| crystal | symmetry | system | method | result | observed |
|---|---|---|---|---|---|
| Sn5Sb2Te6Se2 | P-3m1 | - | r2SCAN+rVV10 | average volume per atom 31 Å³/atom | - |
| Ta2LuO5N | #5 | - | DFT (PBE) | E_f -2.7 eV/atom | - |
| Ag2HgSiS4 | I-42m | - | r2SCAN meta-GGA | theoretical band gap Eg 0.8 eV | - |
| SrO | #194 | - | r2SCAN meta-GGA | average volume per atom 17 Å³/atom | SrO (Fm-3m): volume 17.19 Å³/atom (298 K, diffraction) |
| cubic BiRb3 | #225 | - | r2SCAN+rVV10 | E_f -0.5 eV/atom | - |
| MnAs | #139 | - | r2SCAN meta-GGA | maximum on-site magnetic moment 3.89 μB; magnetization 0.00 T; energy by which FM order is favored over the best competing order -307.9 meV per magnetic atom | MnAs (NiAs type, P63/mmc): ordered moment 2.7 μB (powder, for Mn, 293 K, magnetic form factor extrapolated to zero scattering vector, neutron diffraction); MnAs (P63/mmc): saturation magnetisation 0.842 T (298 K) |
| NiNa2O2 | #71 | without spin polarization | r2SCAN meta-GGA | shear modulus G 29 GPa; Young's modulus 79 GPa | - |
| Zr3HfO8 | #121 | - | HSE06 hybrid DFT | theoretical smallest valence-to-conduction band separation at the same k-point 5.88 eV | - |
| PtCs2At6 | #225 | - | HSE06 hybrid DFT | theoretical band gap Eg 0.4 eV | - |
| hcp Mg | #194 | - | r2SCAN meta-GGA | density 1.79 g cm⁻³; energy relative to the most stable decomposition products -1 meV atom⁻¹; cohesive energy (E_coh) 1.71 eV/atom; density of states at the Fermi level 0.37 per eV per atom | density 1.74 g/cm³ (hex), cohesive energy 1.52 eV per atom (hcp) |
| ThCo | Cmcm | - | r2SCAN meta-GGA | net magnetic moment μ 0.0 μB per atom | - |
| Bi2LaLiCs2 | #156 | - | r2SCAN meta-GGA | E_f -0.7 eV/atom | - |